First-principles data

formula	symmetry	system	method	result	experiment
trigonal Na2LiNb3O9	P3c1	-	r2SCAN	static permittivity 37.1	-
hexagonal LaRh3B2	P6/mmm	-	r²SCAN+rVV10	energy of formation -0.73 eV per atom	-
tetragonal KTaN2	I-42d	-	HSE06	calculated least direct gap 3.67 eV; density 5.58 g/cm³; energy above competing phases 7 meV/atom	KTaN2 (Pbca): band gap = 2.5 eV (powder, diffuse reflectance)
distorted antiperovskite Ca3AsN	-	carriers: both	HSE06 with spin-orbit coupling where it matters, averaged at 300 K	mean hole mass in HSE06 0.47 mₑ	-
tetragonal Ho2VO4(PO4)	I-4m2	-	r2SCAN	lattice thermal conductivity in its best direction at 300 K by the Boltzmann equation in r2SCAN 9.38 W/(m K); free path beyond which half of the heat is carried at 300 K by the Boltzmann equation in r2SCAN 49.9 nm; mean lattice thermal conductivity with one isotope of each element at 300 K by the Boltzmann equation in r2SCAN 8.01 W/(m K); share of the heat-carrying phonons' scattering that is by four-phonon collisions at 300 K by the Boltzmann equation in r2SCAN 5 %	-
monoclinic Ga2Te2Se	Cc	-	r²SCAN+rVV10, averaged at 300 K	mean hole mass 0.61 mₑ	-
cubic CaHgSn6	Fm-3m	-	r2SCAN	energy of formation -0.04 eV per atom	-
Hg2Cd	I4/mmm	-	rev-vdW-DF2	energy of formation 0.01 eV per atom	-
tetragonal Li2CaF4	I4/mmm	compare: mixture	LDA	volume in LDA 9.78 Å³ per atom; formation energy in LDA -3.597 eV per atom	-
trigonal K2MgSnI6	P312	-	r2SCAN	electronic permittivity 3.90	-
Fe3AgN	Pm-3m	-	r2SCAN	calculated band gap 0.00 eV	-
trigonal Lu6SbTe5	P-3m1	-	r²SCAN+rVV10	energy of formation -1.27 eV per atom	-
monoclinic KN3	C2/m	-	r²SCAN, of the electrons alone, at long wavelengths	refractive index 1.466; birefringence 0.360	KN3 (I4/mcm): size of the birefringence = 0.14 (at 589 nm, approximate value)
tetragonal Lu2O2Te	I4/mmm	-	r2SCAN	calculated band gap 1.00 eV	-
rhombohedral GaSiS	R-3m	-	r²SCAN+D4, averaged at 300 K	mean hole mass 0.47 mₑ	-
rhombohedral Hf2TiC2Cl2	R-3m	-	r²SCAN+rVV10	share of sunlight that a flat surface absorbs 57 %; plasmonic quality −ε1/ε2 at 633 nm 0.00; reflectance at 633 nm 29 %; contrast of the reflectance between polarisations at 633 nm 28 points	-